formula	symmetry	system	method	remark	result	observed
(NH4)2K3Al4TaF22	P1	-	HSE06	-	computed electronic band gap 6.94 eV	-
TiSiOF6	P21/c	-	r²SCAN+rVV10	-	formation energy per atom -3.48 eV per atom	-
PoTeSe	#164	-	HSE06 with spin-orbit coupling	-	computed electronic band gap 0.00 eV	-
V2TiC	#129	(112) surface plane	r2SCAN	-	work function 3.76 eV	-
Ti3MoN5	C2/m	-	r2SCAN	-	formation energy per atom -1.47 eV per atom	-
Sc2Zn3N4	#194	-	r2SCAN	-	formation energy per atom -0.98 eV per atom	-
MnRhZrO5	P21/c	-	r²SCAN+U	-	mean atomic volume 10.8 Å3/atom	-
Ag2Ca2SiO5	#2	-	r2SCAN	-	ρ_calc 4.31 g/cm^3; decomposition energy ΔE_d (compound minus competing phases) 164 meV/atom; crystal binding energy relative to isolated atoms 5.09 eV per atom	-
Fe6TaHf	#187	(10-10) surface plane	r2SCAN	-	γ_surf 2.55 J m⁻²	-
Ga5Cu3Ba	#191	-	r2SCAN	-	computed electronic band gap 0.00 eV	-
V3CoNi2Si3	P21/c	(010) surface	r2SCAN	-	work function 4.11 eV	-
PbCaSb2O8	#44	-	r2SCAN	-	computed electronic band gap 0.41 eV	-
W2CuSn	F-43m	-	r2SCAN	-	magnetic moment per atom 0.00 Bohr magnetons per atom	-
SnNi2O5	#10	-	r²SCAN+U+rVV10	-	formation energy per atom -1.31 eV per atom	-
MoW7	#229	-	r2SCAN	-	computed electronic band gap 0.00 eV	-
BeB12N2	R-3m	-	HSE06	-	computed minimum direct band gap 3.82 eV	-
FeLi2F4	#14	-	r²SCAN+U	-	formation energy per atom -2.87 eV per atom	-
β-Li3PO4	-	-	HSE06	-	computed electronic band gap 8.01 eV	Li3PO4 (γ, Pnma): band gap = 8.0 eV (single crystal)
CuNdO3	#74	-	r²SCAN+U	4f moments left out	magnetic moment per atom 0.00 Bohr magnetons per atom	-
MnAs	#166	-	r2SCAN	-	formation energy per atom -0.43 eV per atom	MnAs (P63/mmc): formation enthalpy = -56.9 kJ/mol, or -0.295 eV per atom
Al2MnBO6	#62	-	HSE06	-	formation energy per atom -2.68 eV per atom	-
NiSc	#221	-	r2SCAN	-	ρ_calc 5.53 g/cm^3; decomposition energy ΔE_d (compound minus competing phases) -48 meV/atom; crystal binding energy relative to isolated atoms 4.81 eV per atom; density of states at the Fermi level 0.65 per eV per atom	-
NbLaSe4	#121	-	r²SCAN+rVV10	-	formation energy per atom -1.30 eV per atom	-
Bi2Ba2OSe4	#62	-	r2SCAN	-	ρ_calc 6.12 g/cm^3; decomposition energy ΔE_d (compound minus competing phases) 23 meV/atom; crystal binding energy relative to isolated atoms 3.89 eV per atom	-
Pd2NbYSe5	#1	-	r²SCAN+rVV10	-	mean atomic volume 23.0 Å3/atom	-
Co4B6O13	#217	-	r²SCAN+U	-	decomposition energy per O2 released 5.82 eV per molecule; first-step weight loss due to O2 release 7.9 %	-
LiBiSe2	Fd-3m	(100) surface	r²SCAN+rVV10	-	γ_surf 0.43 J m⁻²	-
SiS2-type BeCl2	-	-	optB86b-vdW	-	ρ_calc 2.03 g/cm^3	density = 1.9 g/cm³ (orthorhombic)
UMn2CdO6	#73	-	r²SCAN+U	-	magnetic moment per atom 0.00 Bohr magnetons per atom	-
Y2RuO5	C2/m	-	PET-OMat, harmonic, on a structure that the potential relaxed and DFT didn't	-	minimum optical mode frequency at Γ from a machine-learning force field (MLFF, imaginary modes negative) 112 cm-1; highest zone-centre mode wavenumber from an ML force field neglecting LO/TO splitting 648 cm-1; MLIP-predicted frequency of the softest cell-doubling mode (negative for an unstable mode) 49 cm-1; imaginary soft-mode frequency from an ML potential (most negative value, 0 if none) 0 cm-1; upper limit of the phonon spectrum predicted by an ML potential 665 cm-1; average vibrational frequency calculated with a machine-learned force field 323 cm-1	-
VN	#194	(10-11) surface plane	r2SCAN	-	γ_surf 2.90 J m⁻²	-
In2SrBaSe5	#36	-	r2SCAN	-	computed minimum direct band gap 1.48 eV	-